First-principles data

Crystal & Symmetry & System & Functional & Result & measured \\
\hline
calcium dysprosium tantalum oxide Ca2DyTaO6 & P2_1/c & (112) surface & DFT (r2SCAN) & surface energy 1.29 J/m2 & - \\
Zn2AsI & Pna21 & - & hybrid DFT (HSE06) & computed least direct gap 2.32 eV; computed band gap with spin-orbit coupling 2.17 eV & - \\
hafnium titanium nitride HfTi4N5 & P6_3/mmc & - & DFT (r2SCAN) & shear modulus 192 GPa; Young's modulus 472 GPa & Ti0.8Hf0.2N (alloy, Fm-3m): Young's modulus 447 GPa (film, Berkovich nanoindentation) \\
lanthanum gold silicide LaAu2Si2 & I4/mmm & - & DFT (r2SCAN) & density 9.99 g/cm³; energy above competing phases -34 meV/atom; cohesive energy 4.70 eV/atom; states at Fermi level 0.26 per eV per atom & - \\
yttrium tin nitride Y7SnN7 & P4/mmm & - & DFT (r2SCAN) & magnetic moment 0.00 μB/atom & - \\
W2N3 (ditungsten trinitride) & P6_322 & - & DFT (r2SCAN) & volume 10.8 Å³/atom & - \\
thoreaulite (SnTa2O6) & - & N substituting for O (N_O) & r²SCAN, against HSE06's band edges & defect's acceptor level, above the valence-band top 0.78 eV; depth of N's deepest level 0.78 eV & - \\
KPaO3 & Pm-3m & - & r²SCAN+rVV10 & shear modulus 68 GPa; Young's modulus 177 GPa & - \\
Mg2ZnO3 & I4/mmm & - & hybrid DFT (HSE06) & computed band gap 4.31 eV & - \\
potassium copper gallium telluride KCu15Ga16Te32 & P1 & spin polarization neglected & HSEsol & computed band gap 1.34 eV & - \\
HfTe2 (hafnium ditelluride) & P6_3mc & - & r²SCAN+D4 & volume 32.0 Å³/atom & - \\
intermetallic Sc2Ni2Pd7Zn7 & Cmmm & - & DFT (r2SCAN) & formation energy -0.59 eV/atom & - \\